Compound, Space group, Case, Functional, Volume [Å³ per atom], measured
aluminium antimonide, "F-43m, #216", -2.4% [110] uniaxial strain, PBEsol, 29, unstrained AlSb (F-43m): volume = 28.86 Å³/atom (diffraction)
BiAsS2, "P3m1, #156", -, PBE+D3(BJ), 23, -
β-copper monochloride, -, -1% [1-100] uniaxial strain, PBE, 20, unstrained CuCl (P63mc): volume = 21.25 Å³/atom (diffraction)
MgCd4O5, "Cm, #8", 10 GPa, PBEsol, 14, -
SbAl2PAs2, "I-4m2, #119", 2 GPa, TPSS, 25, -
YAl3In2N6, P3m1, -, PET-MAD-S 1.6 (machine-learned potential), 11, -
VPtSe4, "P2/m, #10", -, PBE+D3(BJ), 20, -
GaAl6N7, "R3m, #160", -, PBEsol, 11, -
Ni2PAs, P-6m2, +1% biaxial strain in the (0001) plane, BLYP, 15, -
Na2Cl3, R-3c, -, PBEsol, 24, -
PdTiSi2, "Pmn21, #31", -, MACE-MPA-0 (machine-learned potential), 15, -
La2CaSnO6, "R-3, #148", -, PBE, 15, -
SnGePb14, "Amm2, #38", -, PBE, 42, -
SnZn3O4, "P4/mmm, #123", -, PBEsol, 12, -
SbGaN2, "P3m1, #156", -, PBEsol, 16, -
Ge2SiN4, P21/m, -1.6% biaxial strain in the (010) plane, SevenNet-l3i5+D3(BJ) (machine-learned potential), 11, -